Simulation summary

| Compound | Space group | System | Method | Remark | Result | experiment |
|---|---|---|---|---|---|---|
| orthorhombic BGaN3Sc | Amm2, #38 | - | HSE | - | theoretical smallest direct gap 2.303 eV | - |
| orthorhombic Ca2O4Os | Cmce, #64 | - | r²SCAN | - | net moment 0.29 μB per atom | - |
| orthorhombic MnTe | Cmcm, #63 | ε_[010] = -3%, uniaxial | MACE-MPA-0 (machine-learned potential) | doubtful: it relaxed to a cell whose proportions differ from the given one's by over 8% | volume 23.8 Å³ per atom | unstrained MnTe (P63/mmc): volume 25.08 Å³/atom (diffraction) |
| C14 Laves phase Fe2Ti | P63/mmc, #194 | under biaxial strain of -1.6% in the (0001) plane | LDA | - | net moment 0.22 μB per atom | - |
| rhombohedral ordered In0.6Ga0.4As | R3m, #160 | under biaxial strain of +0.8% in the (11-20) plane | r²SCAN | - | theoretical band gap 0.00 eV | - |
| orthorhombic ordered Si0.5Sn0.5 | Pmma, #51 | - | SevenNet-l3i5 (machine-learned potential) | - | energy of formation 0.13 eV per atom | - |
| trigonal Co2Fe3Mn | P-3m1, #164 | - | vdW-DF2 | - | density of states within about 0.2 eV of the Fermi level 0.868 states/eV per atom; spin polarisation near the Fermi level 29.44 %; largest spin moment on one atom 2.661 μB | - |
| ordered GaSe0.5S0.5 | - | two-dimensional crystal | revPBE+D3(BJ) | - | lowest optical phonon at the zone centre (negative if imaginary) 56.05 cm⁻¹ | - |